Calculated properties

orthorhombic ordered MgS0.25Te0.75 (Pmn21, #31) by TPSS => volume 31.1 Å³ per atom
tetragonal AlP (P42/mnm, #136) by r2SCAN meta-GGA => volume 21.4 Å³ per atom
trigonal GaCuSe2 (P3m1, #156) by DFT-LDA => volume 21.0 Å³ per atom [experimental value: GaCuSe2 (I-42d): volume 21.76 Å³/atom (293 K, diffraction)]
ScIn4N5 (I-4m2) by MS-PBEl => volume 15.7 Å³ per atom
CaC2-type BaO2, under uniaxial strain of -2% in the [100] direction by r2SCAN meta-GGA => volume 16.5 Å³ per atom [experimental value: unstrained BaO2 (I4/mmm): volume 16.52 Å³/atom (diffraction)]
L12 Mn3Ge (Pm-3m, #221), +2% biaxial strain parallel to (001) by HSE06 hybrid DFT (remark: doubtful) => volume 17.2 Å³ per atom
BaSrAg4S4 (C2/m) by HSE12 => volume 23.4 Å³ per atom
tetragonal ordered Na0.5K0.5CdAs (P4mm, #99) by DFT (PBEsol) => volume 25.3 Å³ per atom